| Formula | Symmetry | System | lab value | Theory | Remark | Result |
|---|---|---|---|---|---|---|
| tetragonal Ba$_{3}$GaO$_{5}$ (barium gallium oxide) | I4/mcm, No. 140 | N$_{\mathrm{O}}$ (14-fold site), 1-in-20 replacement | - | r2SCAN | - | unit cell dimension a 7.240 Å; unit-cell edge length c 11.81 Å; mean dopant–neighbour distance over the 14 closest atoms 3.066 Å; ΔV/V (per-atom volumes) 0.097 % |
| TiVO4 | Pmc21 | - | - | r2SCAN | - | unit cell dimension a 3.701 Å; b lattice parameter 8.923 Å; unit-cell edge length c 5.800 Å |
| orthorhombic intermetallic NiAl$_{3}$ | Pmmm, No. 47 | Cu$_{\mathrm{Ni}}$, 1-in-8 replacement | - | r2SCAN | - | unit cell dimension a 2.771 Å; b lattice parameter 3.681 Å; unit-cell edge length c 5.435 Å; mean dopant–neighbour distance over the 12 closest atoms 2.692 Å; ΔV/V (per-atom volumes) 0.779 % |
| orthorhombic intermetallic MnPd$_{11}$ | Immm, No. 71 | Ni$_{\mathrm{Pd}}$ (site 2 of 5), 1-in-33 replacement | - | r2SCAN | not the ground state | unit cell dimension a 3.906 Å; b lattice parameter 7.811 Å; unit-cell edge length c 11.66 Å; mean dopant–neighbour distance over the 12 closest atoms 2.714 Å; ΔV/V (per-atom volumes) -0.709 % |
| wurtzite-stannite Cu$_{2}$HgGeS$_{4}$ | Pmn2$_{1}$, No. 31 | In$_{\mathrm{Ge}}$, 1-in-4 replacement | - | r2SCAN | - | unit cell dimension a 7.723 Å; b lattice parameter 6.599 Å; unit-cell edge length c 6.359 Å; mean dopant–neighbour distance over the 4 closest atoms 2.456 Å; ΔV/V (per-atom volumes) 1.780 % |
| Nb3Ru4Al | P4/mmm | - | - | r2SCAN | - | unit cell dimension a 3.083 Å; unit-cell edge length c 12.81 Å; ρ$_{calc}$ 9.683 g/cm^3; mean nearest-neighbour (NN) spacing 2.684 Å; shortest interatomic distance 2.647 Å |
| tetragonal intermetallic AgInGa$_{5}$ | P4/mmm, No. 123 | Mg$_{\mathrm{Ag}}$, 1-in-8 replacement | - | r2SCAN | - | unit cell dimension a 4.071 Å; unit-cell edge length c 8.319 Å; mean dopant–neighbour distance over the 12 closest atoms 2.904 Å; ΔV/V (per-atom volumes) 0.188 % |
| monoclinic In$_{3}$Ga$_{3}$B$_{2}$As$_{8}$ | Pm, No. 6 | Si$_{\mathrm{In}}$ (site 1 of 3), 1-in-6 replacement | - | r2SCAN | - | unit cell dimension a 6.957 Å; b lattice parameter 3.934 Å; unit-cell edge length c 13.01 Å; mean dopant–neighbour distance over the 4 closest atoms 2.466 Å; ΔV/V (per-atom volumes) -1.406 % |
| tetragonal intermetallic CoPtNi$_{2}$ | P4/mmm, No. 123 | - | - | PBEsol | - | unit cell dimension a 3.602 Å; unit-cell edge length c 3.610 Å |
| Zr2TiNb2N5 | I4mm | - | - | r2SCAN | - | unit cell dimension a 3.147 Å; unit-cell edge length c 22.38 Å; ρ$_{calc}$ 7.284 g/cm^3; mean nearest-neighbour (NN) spacing 2.178 Å; shortest interatomic distance 2.109 Å |
| cubic intermetallic WRh$_{7}$ | Fm-3m, No. 225 | - | - | r2SCAN | - | unit cell dimension a 7.645 Å |
| monoclinic ordered Zr$_{0.5}$Ti$_{0.5}$Te$_{2}$ | P2/m, No. 10 | - | c = 6.55 Å (X-ray diffraction, on the paper's own axes) | r2SCAN+D3(BJ) | - | unit cell dimension a 6.614 Å; b lattice parameter 3.886 Å; unit-cell edge length c 6.741 Å |
| Cs4ZnAs2 | R-3m | - | - | r2SCAN | - | unit cell dimension a 6.275 Å; unit-cell edge length c 28.29 Å |
| trigonal intermetallic Sc$_{3}$Co$_{2}$Zn$_{3}$ | P31m, No. 157 | Al$_{\mathrm{Zn}}$, 1-in-9 replacement | - | r2SCAN | - | unit cell dimension a 6.706 Å; unit-cell edge length c 3.344 Å; mean dopant–neighbour distance over the 10 closest atoms 2.830 Å; ΔV/V (per-atom volumes) 0.494 % |
| tetragonal ordered Ge$_{0.5}$Si$_{0.5}$O$_{2}$ | I-4, No. 82 | In$_{\mathrm{Si}}$, with 20% indium | - | r2SCAN | - | unit cell dimension a 5.098 Å; unit-cell edge length c 7.467 Å; mean dopant–neighbour distance over the 4 closest atoms 2.019 Å; ΔV/V (per-atom volumes) 5.999 % |
| trigonal W$_{2}$V$_{2}$S$_{5}$Te$_{3}$ | P3m1, No. 156 | Sb$_{\mathrm{W}}$ (next to 6 Te), 1-in-6 replacement | - | r2SCAN+D3(BJ) | - | unit cell dimension a 3.309 Å; unit-cell edge length c 26.25 Å; mean dopant–neighbour distance over the 6 closest atoms 2.935 Å; ΔV/V (per-atom volumes) 1.722 % |
| rhombohedral RhTe$_{6}$I$_{3}$ | R-3c, No. 167 | Ru$_{\mathrm{Rh}}$, 1-in-4 replacement | - | r2SCAN+rVV10 | - | unit cell dimension a 15.43 Å; unit-cell edge length c 10.01 Å; mean dopant–neighbour distance over the 6 closest atoms 2.665 Å; ΔV/V (per-atom volumes) -0.522 % |
| LaRhSi2 | P21/m | - | - | r2SCAN | - | unit cell dimension a 4.519 Å; b lattice parameter 4.128 Å; unit-cell edge length c 8.376 Å; ρ$_{calc}$ 6.464 g/cm^3; mean nearest-neighbour (NN) spacing 2.571 Å; conventional-cell β 101.5 deg |
| cubic Ti$_{7}$GaN$_{2}$ (titanium gallium nitride) | Fm-3m, No. 225 | P$_{\mathrm{N}}$, 1-in-8 replacement | - | r2SCAN | - | unit cell dimension a 8.356 Å; mean dopant–neighbour distance over the 6 closest atoms 2.238 Å; ΔV/V (per-atom volumes) 3.684 % |
| In2Si2O7 | C2/m | Pt substituting for In, 1 in 6 | - | HSE06 | - | unit cell dimension a 6.679 Å; b lattice parameter 8.611 Å; unit-cell edge length c 4.695 Å; mean dopant–neighbour distance over the 6 closest atoms 2.142 Å; ΔV/V (per-atom volumes) -0.437 % |
| trigonal Fe$_{2}$N (iron nitride) | P-31m, No. 162 | Al$_{\mathrm{Fe}}$, with 5.56% aluminum | - | PBEsol | - | unit cell dimension a 4.658 Å; unit-cell edge length c 4.319 Å; mean dopant–neighbour distance over the 3 closest atoms 1.982 Å; ΔV/V (per-atom volumes) 0.258 % |
| rhombohedral Cd$_{5}$Zn$_{3}$Se$_{2}$Te$_{6}$ | R3m, No. 160 | - | - | r2SCAN | - | unit cell dimension a 4.432 Å; unit-cell edge length c 87.84 Å |
| Ti5Ge3 | P-31m | Bi substituting for Ge, 1 in 18 | - | r2SCAN | - | unit cell dimension a 7.583 Å; unit-cell edge length c 5.217 Å; mean dopant–neighbour distance over the 11 closest atoms 2.869 Å; ΔV/V (per-atom volumes) 1.460 % |
| monoclinic InGa$_{5}$P$_{4}$As$_{2}$ | Pm, No. 6 | Se$_{\mathrm{As}}$ (next to 2 Ga and 2 In), 1-in-4 replacement | - | r2SCAN | - | unit cell dimension a 6.925 Å; b lattice parameter 3.946 Å; unit-cell edge length c 9.726 Å; mean dopant–neighbour distance over the 4 closest atoms 2.604 Å; ΔV/V (per-atom volumes) 1.105 % |
| Ti2TaMoAl8 | Pmm2 | Hg substitutional on Al (HgAl) (site 3 of 8), site fraction 1/16 | - | PBEsol | - | unit cell dimension a 3.897 Å; b lattice parameter 4.021 Å; unit-cell edge length c 12.00 Å; mean dopant–neighbour distance over the 12 closest atoms 2.852 Å; ΔV/V (per-atom volumes) 1.561 % |
| hexagonal intermetallic Sc$_{3}$RuGa$_{2}$Al$_{3}$ | P-62m, No. 189 | - | - | r2SCAN | - | unit cell dimension a 6.632 Å; unit-cell edge length c 4.154 Å; ρ$_{calc}$ 4.790 g/cm^3; mean nearest-neighbour (NN) spacing 2.657 Å; avg. distance from Al to its 6 NNs 2.632 Å |
| monoclinic InGaSTe | Pm, No. 6 | - | - | PBEsol | - | unit cell dimension a 4.826 Å; b lattice parameter 4.044 Å; unit-cell edge length c 10.60 Å |
| Hf$_{2}$SnS$_{5}$Se | - | substitutional vanadium impurity at the Hf site (next to 6 S) in a sheet, 1-in-6 replacement | - | r2SCAN | - | unit cell dimension a 3.645 Å; b lattice parameter 19.08 Å; separation of the outermost nuclei along the surface normal 3.199 Å; mean dopant–neighbour distance over the 6 closest atoms 2.432 Å; per-atom area change ΔA/A$_{0}$ -1.519 % |
| monoclinic Pb$_{3}$Sn$_{2}$S$_{3}$Se$_{2}$ | Cm, No. 8 | I$_{\mathrm{Se}}$ (next to 6 Pb), 1-in-6 replacement | - | r2SCAN | doubtful: the cells may differ in a second way, such as a distortion that only some of them made, so their differences needn't come from the stated change | unit cell dimension a 7.481 Å; b lattice parameter 4.181 Å; unit-cell edge length c 17.90 Å; ΔV/V (per-atom volumes) 3.335 % |
| triclinic MgV$_{4}$O$_{10}$ (magnesium vanadium oxide) | P-1, No. 2 | Mo$_{\mathrm{V}}$ (4-fold site), 1-in-8 replacement | - | r2SCAN | - | unit cell dimension a 5.004 Å; b lattice parameter 5.283 Å; unit-cell edge length c 7.788 Å; mean dopant–neighbour distance over the 4 closest atoms 1.771 Å; ΔV/V (per-atom volumes) 1.981 % |
| 6H-BaTiO$_{3}$ | - | S$_{\mathrm{O}}$ (site 1 of 2), 1-in-18 replacement | - | r2SCAN | - | unit cell dimension a 5.786 Å; unit-cell edge length c 14.22 Å; mean dopant–neighbour distance over the 2 closest atoms 2.502 Å; ΔV/V (per-atom volumes) 4.133 % |
| Zn6S5Se | Pm | - | - | r2SCAN | - | unit cell dimension a 6.656 Å; b lattice parameter 3.843 Å; unit-cell edge length c 9.414 Å |